Calculated properties

Mg2Cu (space group No. 225) by PET-OMat-S (machine-learned potential) => formation enthalpy 0.05 eV/atom; vs measured: Mg2Cu (Fddd): formation enthalpy -29 kJ/mol (by calorimetry)
CuScAlSe2Te2 (space group C2) by r²SCAN => formation enthalpy -0.77 eV/atom
In6P3NSb2 (space group No. 156) by GGA-PBEsol => reflectivity at 589 nm 36.78 %, real part of the complex refractive index at 589 nm 3.715, k (589 nm) 1.128, real part of the complex refractive index at 193 nm 1.035, k (193 nm) 2.196
Mn2PtPdNi2 (space group No. 123), at a pressure of 6 GPa by PBEsol+SOC => DOS within ~0.2 eV of E_F 1.086 states/eV per atom, largest local spin magnetic moment μ_spin 3.474 μ_B, maximum absolute m_orb over all atomic sites 0.037 μ_B
BeCuGaSe3 (space group No. 9), -0.5% isotropic strain within the (001) plane by GGA-PBEsol => cell volume per atom 19.7 Å³/atom
Ba4AsS3 (space group No. 221), +3.6% isotropic strain within the (111) plane by r²SCAN => cell volume per atom 35.3 Å³/atom
MnCo2InN (space group No. 123), uniaxial [001] strain of +1.6% by GGA-PBEsol => total magnetic moment per atom 0.79 Bohr magnetons per atom
Ti2Pt3S4Se6 (space group No. 156), at a pressure of 4 GPa by rev-vdW-DF2 => DOS within ~0.4 eV of E_F 0.401 states/eV per atom
La8P4Se2S (space group No. 12), uniaxial [010] strain of -1.6% by GGA-PBEsol => DOS within ~0.4 eV of E_F 0.583 states/eV per atom, energy relative to the unstrained structure 3.756 meV atom⁻¹, uniaxial stress σ (positive in tension) -2.764 GPa
FeC6Ge2N6 (space group No. 147) by DD-RSH-CAM (remark: doubtful: the cell's symmetry or starting geometry may have kept it from a lower structure) => theoretical electronic band gap 6.40 eV
Y3Rh2Pt (space group No. 123) by HSE => theoretical electronic band gap 0.00 eV
SrPd2Sn2 (space group No. 129) by HSE => DOS within ~0.2 eV of E_F 0.400 states/eV per atom
Ti3Co2Cu (space group No. 164) by SCAN+rVV10 => DOS within ~0.2 eV of E_F 0.565 states/eV per atom, electron spin polarization in an energy window around E_F 22.72 %, largest local spin magnetic moment μ_spin 1.522 μ_B
chalcopyrite AgGaSe2 (space group I-42d) by HSE => cell volume per atom 25.1 Å³/atom; vs measured: volume 24.42 Å³/atom (diffraction)
FeCoNi4 (space group Pmmm) by r²SCAN => formation enthalpy -0.05 eV/atom
KO3Br (space group P21/m), on the lattice of KO3Cl by GGA-PBEsol => min. optical phonon freq. at Γ (imag. as negative) 45.95 1/cm, mean clamped-ion dielectric constant 2.709, direction-averaged n(0) 1.646; vs measured: unstrained KO3Br (trigonal, R3m): refractive index 1.678 (at 589 nm, in the basal plane)